{"formula": "c-boron nitride", "case": "at 4 GPa", "xc": "PBE", "calculated minimum direct band gap [eV]": 8.850, "experimental value": "BN (hexagonal (h-BN), P63/mmc): smallest direct gap = 6.4 eV (film, 300 K, photocurrent spectroscopy)"}